The (010) surface of Ti2N2O (space group Cmc21) (12.0 Å film) was studied in PBEsol, where its VBM depth below vacuum equals 4.66 eV. Within r²SCAN, the (11-20) surface of TiP-type HfP (space group P63/mmc) (9.1 Å film) is found to have an electron work function of 3.92 eV. Within MACE-MPA-0 (machine-learned potential), a neutral oxygen vacancy defect (Vac_O) (next to 1 Ge and 1 Zr) in tetragonal Zr2GeSiO8 (space group P-4m2) (24-atom supercell, referenced to the pure elements) is found to have a defect formation enthalpy ΔH_f of 4.40 eV. In the lab, Bi2O2Se (I4/mmm) shows a volume of 18.49 Å³/atom (diffraction). Bi2O2Se (space group Fmmm) was studied in r²SCAN, where its V/N equals 18.6 Å^3/atom. Within PBE+D3(BJ), hexagonal MoVS2Te2 (space group P-6m2) is found to have a density of states N(E) averaged over approximately E_F ± 0.4 eV of 0.483 states/eV per atom, a spin polarization near E_F of -19.09 % and a largest single-site spin moment (m_max) of 0.656 Bohr magnetons. CsW2O6 (space group Fd-3m) was studied in PBE (remark: doubtful: it includes the strain energy of another functional's geometry), where its formation energy per atom equals -2.16 eV atom⁻¹. Within SevenNet-l3i5 (machine-learned potential), orthorhombic Sr5CdO6 (space group Pmmm) is found to have a bulk modulus of 86 GPa. A bismuth substitutional on titanium (Bi_Ti) in rhombohedral Mg2TiSiO6 (space group R3) (substitution level 1/4) was studied in PBEsol, where its unit cell dimension a equals 4.994 Å, its lattice parameter c equals 13.51 Å, its average bond length at the dopant site (6 nearest neighbors) equals 2.208 Å and its change in average atomic volume equals 2.596 %. Within PBEsol, the (11-20) surface of WMoB4 (space group R3m) (9.0 Å film) is found to have a calculated energy gap of 0.00 eV. The (100) surface of Li2AuNiO4 (space group I-4m2) (6.5 Å film) was studied in PBE, where its density of states N(E) averaged over approximately E_F ± 0.2 eV equals 0.331 states/eV per atom. Experimentally, bulk Si (Cmcm) has a smallest direct gap of 1.51 eV (single crystal, optical absorption). Within PBE0@PBE, the (001) face of open-framework elemental silicon (Si24) (H-terminated 6.4 Å slab) is found to have a calculated E_g (direct) of 2.023 eV. Within PW91, the (010) face of monoclinic ordered NiGe0.5Si0.5 (space group P21/m) (10.1 Å slab) is found to have an electron work function of 4.77 eV. The (111) surface of L12 Ni3Fe (space group Pm-3m) (6.1 Å film) was studied in LDA, where its density of states N(E) averaged over approximately E_F ± 0.2 eV equals 1.077 states/eV per atom and its largest single-site spin moment (m_max) equals 2.877 Bohr magnetons. Within LAK, a two-dimensional crystal of In6Se5S (remark: doubtful) is found to have a conduction band minimum below the vacuum level of 3.88 eV. A carbon substitutional on nitrogen (C_N) (next to 2 Hf and 4 Sc) in cubic HfSc3N4 (space group Pm-3m) (substitution level 1/16) was studied in SevenNet-0 (machine-learned potential), where its substitutional energy equals 2.32 eV. A nitrogen substitutional on oxygen (N_O) (site 2 of 7) in monoclinic LaTa3O9 (space group C2/m) (substitution level 1/18) was studied in PBEsol, where its total magnetization of the cell equals 1 Bohr magnetons and its largest single-site spin moment (m_max) equals 0.499 Bohr magnetons. Within LDA, a sheet of WMoO6 (space group Amm2) (2 layers) (remark: doubtful) is found to have an electron work function of 8.96 eV. The (100) surface of TaNbC2 (space group C2/m) (15.9 Å film) was studied in PBE, where its avg. NN distance r_NN equals 2.185 Å, its film thickness (nucleus to nucleus) equals 14.31 Å and its separation of the closest pair of atoms equals 2.092 Å. Within PET-MAD-S 1.6 (machine-learned potential), monoclinic InGaAlPAs2 (space group Cc) is found to have an isotropic shear modulus μ (Hill approximation) of 37.34 GPa, an isotropic Young's modulus in the Voigt–Reuss–Hill (VRH) scheme of 94.17 GPa, a maximum zone-centre phonon frequency ω_max of the modelled cell of 392.1 cm-1 and a mixing energy relative to In2AlPAs2 and Ga2AlPAs2 in the Cm structure of 4.669 meV per atom. Within PBEsol, the (10-10) face of trigonal LiSbTe2 (space group P-3m1) (11.1 Å slab) is found to have a calculated E_g (direct) of 1.006 eV. Within PBE, the (110) surface of bcc Fe (space group Im-3m) (8.0 Å film) is found to have an avg. NN distance r_NN of 2.454 Å, a film thickness (nucleus to nucleus) of 6.049 Å and a separation of the closest pair of atoms of 2.454 Å. Measurements on VC (Fm-3m) find a mean surface energy of 1.35 J/m². The (001) face of rock-salt vanadium(IV) carbide (space group Fm-3m) (14.6 Å slab) was studied in PBE, where its γ_surf equals 1.19 J/m². Within optB86b-vdW, the (010) face of orthorhombic TiPtSi2 (space group Pmc21) (19.9 Å slab) is found to have a density of states N(E) averaged over approximately E_F ± 0.2 eV of 0.572 states/eV per atom. Within r²SCAN, a neutral In interstitial in InGaO3 (space group R-3) (40-atom cell, from the pure elements) is found to have a defect formation enthalpy ΔH_f of 6.71 eV. Within PBE+D3(BJ), a two-dimensional crystal of monoclinic Nb2SeS3Br4 (space group Cm) (thickness of 2 layers) is found to have a VBM depth below vacuum of 5.45 eV. The neutral carbon self-interstitial (C_i) in trigonal NbMoC2 (space group P-3m1) (supercell size: 36 atoms) was studied in r²SCAN, where its density of states N(E) averaged over approximately E_F ± 0.4 eV equals 0.496 states/eV per atom. orthorhombic disodium trisulfide (space group Cmc21) was studied in vdW-DF-cx, where its V/N equals 20.9 Å^3/atom. In3P2As (space group Imm2) was studied in PBEsol (remark: without LO-TO splitting), where its top zone-centre optical mode equals 322 cm-1. The (110) face of cubic magnesium telluride (space group Fm-3m) (16.7 Å slab) was studied in PBE0@PBE, where its conduction band minimum below the vacuum level equals 3.76 eV. Within PBE, the (100) surface of AgCu2AuSn2 (space group I4mm) (6.3 Å film) is found to have a γ_surf of 0.71 J/m². The (10-11) face of trigonal AuAg2 (space group P-3m1) (9.6 Å slab) was studied in PBE, where its γ_surf equals 0.74 J/m². Within LDA, a (001) film of MgCuAl2 (about 11 Å thick, with Tl for the outermost Al) is found to have a density of states N(E) averaged over approximately E_F ± 0.2 eV of 0.459 states/eV per atom.